Cd3PbSTe3 [P3m1]
functional: HSE06
calculated min. direct gap: 1.231 eV
hole conductivity effective mass (directional harmonic mean): 0.380 m0

In5Al2As5Sb2 [R3m, no. 160]
functional: r2SCAN
a: 4.329 angstrom
cell parameter along the c axis: 74.25 angstrom
crystallographic density Dx: 5.152 g/cc
⟨dNN⟩: 2.593 angstrom

Y2Mn2CoNiGe4 [C222, no. 21]
functional: PBEsol
longitudinal sound speed in the polycrystalline material: 5.187 km s⁻¹
transverse sound velocity vt of the polycrystalline aggregate: 2.831 km s⁻¹
θD from elastic constants: 373.6 K

CaHN [Pnma]
functional: PBEsol
me*: 0.68 m0

sphalerite ZnTe, +3% shear, axes [110] and [001]
functional: PBEsol
strain energy: 2.534 meV per atom
stress in shear: 0.970 GPa

Li2TlAsBr6 [R-3, no. 148]
functional: PBEsol
formation enthalpy: -1.09 eV atom⁻¹

rubidium silver rhodium fluoride (Rb2AgRhF6) [Fm-3m, no. 225]
functional: HSE06
calculated min. direct gap: 3.847 eV

Mg-Zr-Rh-In compound MgZrRhIn [F-43m, no. 216]
functional: r2SCAN
formation enthalpy: -0.46 eV atom⁻¹

cyclohexasulfur (S)
functional: HSE06+D3
atomic volume: 26.0 Å^3/atom
measured: volume = 24.10 Å³/atom (diffraction)

tungsten molybdenum sulfide (WMoS4) [P-6m2, no. 187], -1% axial strain in the [11-20] direction
functional: PET-OMAD-S+D3(BJ) (machine-learned potential)
atomic volume: 16.3 Å^3/atom

calcium aluminum oxide (Ca3AlO) [Pm-3m, no. 221], under uniaxial strain of +1% in the [110] direction, other dimensions fixed
functional: PBEsol
remark: without LO-TO splitting
top zone-centre optical mode: 280 cm⁻¹

Sr2AlGeP [P21/m]
functional: HLE17
me*: 0.47 m0

Pb2In2STe4 [R3m], on the lattice of Pb2Bi2STe4
functional: r²SCAN+rVV10
remark: without LO-TO splitting
top zone-centre optical mode: 198 cm⁻¹

CsNbCl6 [R-3], at 2 GPa
functional: r2SCAN
calculated min. direct gap: 2.590 eV

magnesium cadmium zinc selenide (MgCd2Zn2Se5) [I-4m2, no. 119]
functional: HSE06
calculated E_gap: 2.02 eV

Sr2ScAlO6 [Fm-3m]
functional: PBEsol
DOS within ~0.2 eV of EF: 0.806 states/eV per atom
G_Hill: 65.03 GPa
Hill-averaged Young's modulus: 170.0 GPa
C11: 282.2 GPa
C12: 79.47 GPa
C44: 47.94 GPa